Calculated properties

[r²SCAN] Ta2NbRu2Cu [P4mm]: density of states within about 0.2 eV of the Fermi level = 0.636 states/eV per atom, Drude plasma energy (mean over directions) = 4.580 eV, Drude plasma energy (in the basal plane) = 5.357 eV, resistivity times mean free path, ρλ (mean over directions) = 11.28 10⁻¹⁶ Ω m², resistivity times mean free path, ρλ (in the basal plane) = 8.178 10⁻¹⁶ Ω m², resistivity times mean free path, ρλ (along c) = 46.55 10⁻¹⁶ Ω m²
[DFT-LDA] MgPt4AgSb [P4/mmm]: volume = 16.6 Å³ per atom
[GGA-PBEsol] ordered RbLiTe0.5Se0.5 [Imma], +2% [001] uniaxial strain: lowest optical phonon at the zone centre (negative if imaginary) = 55.48 cm⁻¹, mean electronic relative permittivity = 4.404, long-wavelength refractive index (mean over directions) = 2.099
[GGA-PBEsol] SiC [P63/mmc]: volume = 8.3 Å³ per atom [observed: SiC (R3m): volume = 10.34 Å³/atom (diffraction)]
[r²SCAN] BaSrAl4S4Se4 [C222], at 4 GPa: volume = 24.2 Å³ per atom
[r²SCAN] ZrO [P4/nmm]: volume = 12.9 Å³ per atom [observed: ZrO (Fm-3m): volume = 12.33 Å³/atom (diffraction)]
[r²SCAN] ordered Cd0.4Hg0.4Zn0.2S [R3m], ε_biax = -1.5% in the (0001) plane (remark: without LO-TO splitting): highest zone-center phonon frequency = 330 cm⁻¹
[r2SCAN+rVV10] SrNi4O8 [R-3m]: formation energy = -1.41 eV per atom
[HISS] ScRhPt2 [P4/mmm], -2% uniaxial strain along [100]: lowest optical phonon at the zone centre (negative if imaginary) = 125.6 cm⁻¹
[r²SCAN] Ca2ZnPtN [P4/mmm]: lowest optical phonon at the zone centre (negative if imaginary) = 24.91 cm⁻¹
[HSE] Ba2SnS4 [Ama2]: volume = 30.8 Å³ per atom [observed: Ba2SnS4 (Pna21): volume = 29.54 Å³/atom (diffraction)]
[GGA-PBEsol] Zr2Pd [C2/m] (remark: doubtful: it relaxed to a cell whose proportions differ from the given one's by over 8%): formation energy = -0.49 eV per atom